Calculated properties

| Formula | Space group | Method | Remark | Result | experimental value |
|---|---|---|---|---|---|
| BiSbTe3 | R3m | SevenNet-l3i5+D3(BJ) (machine-learned potential) | - | elastic stiffness c44 24.98 GPa | - |
| Zn3In2 | R-3m | PET-OMat-S (machine-learned potential) | - | elastic stiffness c44 12.42 GPa; Poisson's ratio ν_H in the Hill approximation 0.356; v_L (polycrystal) 2.970 km s⁻¹; transverse elastic wave velocity in the polycrystal 1.405 km s⁻¹; elastic Debye temperature θ_D 169.4 K | - |
| D022 MoAl3 | - | EAM (force field) | doubtful: it relaxed to a cell whose proportions differ from the given one's by over 8% | elastic stiffness c44 25.68 GPa; Poisson's ratio ν_H in the Hill approximation 0.336; v_L (polycrystal) 4.331 km s⁻¹; transverse elastic wave velocity in the polycrystal 2.154 km s⁻¹; elastic Debye temperature θ_D 279.8 K | - |
| Cs2SnGeBr6 | P4/mmm | PET-MAD-S 1.6 (machine-learned potential) | - | elastic stiffness c44 8.09 GPa; Poisson's ratio ν_H in the Hill approximation 0.280; v_L (polycrystal) 2.981 km s⁻¹; transverse elastic wave velocity in the polycrystal 1.649 km s⁻¹; elastic Debye temperature θ_D 164.3 K | - |
| PdFePt3Ni3 | P-4m2 | PET-OMat-S (machine-learned potential) | - | elastic stiffness c44 96.30 GPa; Poisson's ratio ν_H in the Hill approximation 0.323; v_L (polycrystal) 4.549 km s⁻¹; transverse elastic wave velocity in the polycrystal 2.325 km s⁻¹; elastic Debye temperature θ_D 326.2 K | - |
| infinite-layer CaCuO2 | - | PET-OMat-S (machine-learned potential) | - | elastic stiffness c44 35.44 GPa; Poisson's ratio ν_H in the Hill approximation 0.282; v_L (polycrystal) 6.683 km s⁻¹; transverse elastic wave velocity in the polycrystal 3.683 km s⁻¹; elastic Debye temperature θ_D 533.5 K | - |
| MoWAl | I4mm | PET-OMat-S (machine-learned potential) | - | elastic stiffness c44 83.26 GPa; Poisson's ratio ν_H in the Hill approximation 0.316; v_L (polycrystal) 5.245 km s⁻¹; transverse elastic wave velocity in the polycrystal 2.722 km s⁻¹; elastic Debye temperature θ_D 362.2 K | - |
| Cd2BiTaO6 | R-3 | MACE-MPA-0 (machine-learned potential) | - | elastic stiffness c44 52.81 GPa | - |
| MgPbO3 | R3c | MACE-MPA-0 (machine-learned potential) | - | elastic stiffness c44 64.42 GPa; Poisson's ratio ν_H in the Hill approximation 0.276; v_L (polycrystal) 5.294 km s⁻¹; transverse elastic wave velocity in the polycrystal 2.943 km s⁻¹; elastic Debye temperature θ_D 420.5 K | - |
| Cu2InAlO4 | P-3m1 | SevenNet-l3i5+D3(BJ) (machine-learned potential) | - | elastic stiffness c44 25.17 GPa | - |
| Ga4AlP5 | I-4 | GFN1-xTB (tight binding) | - | elastic stiffness c44 47.21 GPa; Poisson's ratio ν_H in the Hill approximation 0.272; Vickers hardness (empirical model) 5.626 GPa; v_L (polycrystal) 5.885 km s⁻¹; transverse elastic wave velocity in the polycrystal 3.293 km s⁻¹; elastic Debye temperature θ_D 387.9 K | - |
| In4Se3S | P3m1 | PET-OMAD-S+D3(BJ) (machine-learned potential) | - | elastic stiffness c44 14.84 GPa | - |
| WMo2N3 | P-3m1 | MACE-MPA-0 (machine-learned potential) | - | elastic stiffness c44 204.5 GPa | - |
| Hf4Zr3C3N4 | I4mm | PET-MAD-S 1.6 (machine-learned potential) | - | elastic stiffness c44 125.1 GPa | - |
| Sn5SeTe4 | I4/mmm | GGA-PBEsol | - | elastic stiffness c44 15.46 GPa; Poisson's ratio ν_H in the Hill approximation 0.252; v_L (polycrystal) 3.643 km s⁻¹; transverse elastic wave velocity in the polycrystal 2.096 km s⁻¹; elastic Debye temperature θ_D 222.7 K | - |
| L12 YIn3 | - | optB88-vdW | - | elastic stiffness c44 24.89 GPa; Poisson's ratio ν_H in the Hill approximation 0.312; v_L (polycrystal) 3.490 km s⁻¹; transverse elastic wave velocity in the polycrystal 1.823 km s⁻¹; elastic Debye temperature θ_D 207.0 K | - |
| Ti4CdAlC2 | P-6m2 | MACE-MPA-0 (machine-learned potential) | - | elastic stiffness c44 63.80 GPa | - |
| Nb3Co3Ge2Si | P-62m | PET-OMat-S (machine-learned potential) | - | elastic stiffness c44 120.0 GPa | - |
| Sn2SSe | R-3m | MACE-MPA-0 (machine-learned potential) | - | elastic stiffness c44 33.00 GPa; Poisson's ratio ν_H in the Hill approximation 0.330; v_L (polycrystal) 3.765 km s⁻¹; transverse elastic wave velocity in the polycrystal 1.897 km s⁻¹; elastic Debye temperature θ_D 212.5 K | - |
| beta-LiPb | - | GGA-PBE | - | elastic stiffness c44 14.71 GPa; Poisson's ratio ν_H in the Hill approximation 0.340; v_L (polycrystal) 2.489 km s⁻¹; transverse elastic wave velocity in the polycrystal 1.225 km s⁻¹; elastic Debye temperature θ_D 144.8 K | - |
| B2 NiAl | - | GGA-PBE | - | elastic stiffness c44 117.7 GPa; Poisson's ratio ν_H in the Hill approximation 0.301; v_L (polycrystal) 6.604 km s⁻¹; transverse elastic wave velocity in the polycrystal 3.523 km s⁻¹; elastic Debye temperature θ_D 510.2 K | C44 = 113 GPa (β2 (CsCl type), single crystal, 298 K), Poisson's ratio = 0.31 (single crystal, aggregate average of measured single-crystal constants) |
| Li2NbOsS6 | R-3 | MACE-MPA-0 (machine-learned potential) | - | elastic stiffness c44 25.92 GPa | - |
| In3B4As3Sb4 | R3m | PET-OMAD-S (machine-learned potential) | - | elastic stiffness c44 18.91 GPa | - |
| InGa2B2N5 | I-4m2 | PET-MAD-S 1.6 (machine-learned potential) | - | elastic stiffness c44 126.6 GPa; Poisson's ratio ν_H in the Hill approximation 0.271; v_L (polycrystal) 8.148 km s⁻¹; transverse elastic wave velocity in the polycrystal 4.569 km s⁻¹; elastic Debye temperature θ_D 713.0 K | - |